| formula | symmetry | theory | largest spin moment on one atom [μB] | experiment |
|---|---|---|---|---|
| spinel HgCr<sub>2</sub>S<sub>4</sub> | - | LAK | 3.090 | ordered moment = 2.71 μB (for Cr, 4.2 K) |
| ScSbNi<sub>2</sub>O<sub>6</sub> | No. 146 | PBE+U | 1.770 | ordered moment = 1.87 μB (trigonal corundum-related Ni3TeO6 type, for Ni, 1.7 K, neutron powder diffraction) |